First-principles data

Task: estimate the hybrid DFT (HSE06) result for LaYNi₂O₅ (Pm).
Answer: volume per atom 12 Å³/atom

Task: estimate the EAM (force field) result for FePd₂Cu (P4/mmm) (remark: doubtful: it relaxed to a cell whose proportions differ from the given one's by over 8%).
Answer: volume per atom 13 Å³/atom

Task: estimate the EAM (force field) result for Pt₇Ag₅ (C2/m).
Answer: volume per atom 15 Å³/atom

Q: What does DFT (r2SCAN) give for Nb₂CoNi₃ (P6₃/mmc) (remark: doubtful)?
A: The volume per atom is 13 Å³/atom.

Q: What does PET-OMAD-S (machine-learned potential) give for Nb2As3 (C2/m)?
A: The volume per atom is 19 Å³/atom.

Q: What does Stillinger-Weber (force field) give for ZnHg₂Te₃ (Cmc2₁)?
A: The volume per atom is 32 Å³/atom.

Q: What does EAM (force field) give for FePd3 (R-3m)?
A: The volume per atom is 14 Å³/atom.

Q: What does DFT (r2SCAN) give for Mg8S6TeSe (I-42m)?
A: The volume per atom is 24 Å³/atom.

Q: What does DFT-PBEsol give for Y2Ta3NbGe4 (C222) (remark: doubtful: it relaxed to a cell whose proportions differ from the given one's by over 8%)?
A: The volume per atom is 19 Å³/atom.

Task: estimate the DFT (LDA) result for In2AlTe4 (I-42m).
Answer: volume per atom 33 Å³/atom

Q: What does DFT (r2SCAN) give for IrSn₂Pb₂ (Pnc2)?
A: The volume per atom is 25 Å³/atom.

Task: estimate the CHGNet 0.3.0 (machine-learned potential) result for VTlF2 (R-3m).
Answer: volume per atom 21 Å³/atom

Q: What does MACE-MPA-0 (machine-learned potential) give for TiFeCoSn (F-43m)?
A: The volume per atom is 14 Å³/atom.

Task: estimate the PET-OMAD-S (machine-learned potential) result for Sr₃Au₄Al₂ (C2/m).
Answer: volume per atom 24 Å³/atom

Task: estimate the hybrid DFT (HSE06) result for LaSeO₃F (P-1).
Answer: volume per atom 20 Å³/atom

Q: What does DFT-PBEsol give for potassium tantalum oxide (R-3)?
A: The volume per atom is 15 Å³/atom.
Measurements on KTaO3 (Pm-3m) find a volume of 12.69 Å³/atom (298 K, diffraction).